Calculated properties

Q: What does GGA-PBEsol give for Pt8Si3Ge in I4/mmm?
A: The mean atomic volume is 16 Å³ per atom.

Task: estimate the r2SCAN+D3(BJ) result for neutral Liᵢ in Hf₂S₂SeTe in #156 (24-atom cell).
Answer: average DOS within approximately ±0.4 eV of the Fermi level 0.276 states/eV per atom

Q: What does GGA-PBEsol give for the (100) surface plane of indium gallium aluminum arsenide InGaAlAs₃ in #44 (8.2 Å film)?
A: The conduction band minimum below the vacuum level is 4.1 eV.

Task: estimate the GGA-PBE result for the indium aluminum nitride InAl₂N₃ in #8.
Answer: a 12.08 Å, lattice parameter b 3.255 Å, c-axis length 7.723 Å, density ρ 4.768 g/cm³, mean NN distance 1.944 Å and cell angle beta (conventional cell) 104.7 degrees

Task: estimate the HSE06@PBE result for the (101) surface plane of potassium indium telluride KInTe₂ in #140 (8.5 Å film).
Answer: ionisation energy 5.2 eV

Task: estimate the GGA-PBE result for Si₂N₂O in #44.
Answer: a 2.915 Å, lattice parameter b 8.892 Å, c-axis length 4.739 Å, density ρ 2.709 g/cm³, mean NN distance 1.677 Å and average distance from Si to its 4 nearest neighbors 1.714 Å
Experimentally, Si2N2O (sinoite, Cmc21) has a density of 2.84 g/cm³ (calculated density).

Task: estimate the r2SCAN meta-GGA result for the (112̄0) surface plane of rhombohedral Bi in #166 (4.6 Å film).
Answer: average DOS within approximately ±0.2 eV of the Fermi level 0.296 states/eV per atom

Q: What does GGA-PBEsol give for Sn3ZnO4 in Pmm2?
A: The electron effective mass m* is 0.48 m0.

Task: estimate the DFT-LDA result for the (001) surface plane of gallium antimonide GaSb in #205 (7.5 Å film).
Answer: ionisation energy 4.5 eV
Experiment gives GaSb (F-43m) an ionisation energy of 4.76 eV.

Q: What does GGA-PBEsol give for Lu₄NiCd intermetallic in #216?
A: The a is 12.99 Å.
Experimentally, it has a = 13.219 Å (Guinier powder X-ray diffraction).

Task: estimate the DFT-LDA result for As3P in R-3m.
Answer: mean atomic volume 19 Å³ per atom

Task: estimate the optB86b-vdW result for Hf₂CN in #12 (remark: doubtful: the average over energy may be far from the value at the Fermi level itself, and can even change the other way).
Answer: average DOS within approximately ±0.4 eV of the Fermi level 0.270 states/eV per atom